{"formula": "Rb3ScP2O8", "sg": "P-3m1", "xc": "HSE", "theoretical band gap [eV]": 6.21}
{"formula": "IrRh3Ca2As4", "sg": "P-4m2", "xc": "HSE", "theoretical band gap [eV]": 0.00}
{"formula": "PbLi2GeS4", "sg": "I-42m", "xc": "GW (G₀W₀@r2SCAN)", "theoretical band gap [eV]": 3.53, "experiment": "band gap = 2.41 eV (tetragonal)"}
{"formula": "Ba2BN2H", "sg": "Pnma", "xc": "HSE", "theoretical band gap [eV]": 3.42}
{"formula": "Cs2Al2O7H6", "sg": "Aea2", "xc": "HSE", "theoretical band gap [eV]": 6.37}
{"formula": "GaCuIrNi", "sg": "Pmmm", "xc": "r²SCAN", "theoretical band gap [eV]": 0.00}
{"formula": "AlCu2NiSc4", "sg": "R-3m", "xc": "r²SCAN", "theoretical band gap [eV]": 0.00}
{"formula": "NH4CoPO4·H2O", "sg": "Pmn21", "xc": "HSE", "theoretical band gap [eV]": 4.64}
{"formula": "CsLiY2S4", "sg": "Cmcm", "xc": "r2SCAN+rVV10", "theoretical band gap [eV]": 2.29}
{"formula": "ZnV5", "sg": "C2/m", "xc": "r²SCAN", "theoretical band gap [eV]": 0.00}
{"formula": "V4CaO6", "sg": "P21/m", "xc": "HSE", "theoretical band gap [eV]": 0.50}
{"formula": "BiErCl6", "sg": "C2", "xc": "r2SCAN+rVV10", "remark": "4f levels left out", "theoretical band gap [eV]": 4.46}
{"formula": "C12H7N2O7Pr", "sg": "Cc", "xc": "HSE", "remark": "4f levels left out", "theoretical band gap [eV]": 3.04}
{"formula": "Cu6YO8Cl", "sg": "Fm-3m", "xc": "HSE", "theoretical band gap [eV]": 0.00}
{"formula": "V2AlTlO8", "sg": "C2/m", "xc": "HSE", "theoretical band gap [eV]": 3.53}
{"formula": "SnMnTeO6", "sg": "P321", "xc": "r2SCAN+U", "theoretical band gap [eV]": 1.15}
{"formula": "V2AlGaO6", "sg": "R3", "xc": "HSE", "theoretical band gap [eV]": 2.89}
{"formula": "SnAl2Na2S6", "sg": "C2/m", "xc": "HSE", "theoretical band gap [eV]": 2.63}
{"formula": "Nb6Li3O11", "sg": "P-3m1", "xc": "HSE", "theoretical band gap [eV]": 0.20}
{"formula": "CaMnSnO4", "sg": "Imma", "xc": "HSE", "theoretical band gap [eV]": 1.96}
{"formula": "Cs2NaIrF6", "sg": "Fm-3m", "xc": "HSE", "theoretical band gap [eV]": 4.46}
{"formula": "OsAcNaO6", "sg": "P312", "xc": "HSE", "theoretical band gap [eV]": 2.21}
{"formula": "Sn2YGe", "sg": "P4/mmm", "xc": "r²SCAN", "theoretical band gap [eV]": 0.00}
{"formula": "Sn2Pt9Y", "sg": "P4/mmm", "xc": "r²SCAN", "theoretical band gap [eV]": 0.00}
{"formula": "Sc6GeTe3S2", "sg": "C2/m", "xc": "HSE", "theoretical band gap [eV]": 0.00}
{"formula": "Eu2TlS3", "sg": "P-3m1", "xc": "HSE", "theoretical band gap [eV]": 0.00}
{"formula": "As2S5", "sg": "Fdd2", "xc": "HSE", "theoretical band gap [eV]": 2.98, "experiment": "As2S5 (amorphous): optical gap = 2.2 eV (optical absorption edge)"}
{"formula": "InTeF", "sg": "P21/m", "xc": "HSE", "theoretical band gap [eV]": 1.64}
{"formula": "Nb4HfBa3O15", "sg": "P4bm", "xc": "HSE", "theoretical band gap [eV]": 3.68}
{"formula": "NiFe2P2O8", "sg": "P21", "xc": "HSE", "theoretical band gap [eV]": 3.37}
{"formula": "Bi2Se3", "sg": "P-3m1", "xc": "HSE", "theoretical band gap [eV]": 0.94, "experiment": "Bi2Se3 (quintuple-layer structure, R-3m): band gap = 0.3 eV (ARPES)"}
{"formula": "ZnF2", "sg": "Cmce", "xc": "r2SCAN+rVV10", "theoretical band gap [eV]": 4.63, "experiment": "ZnF2 (P42/mnm): band gap = 7.0 eV"}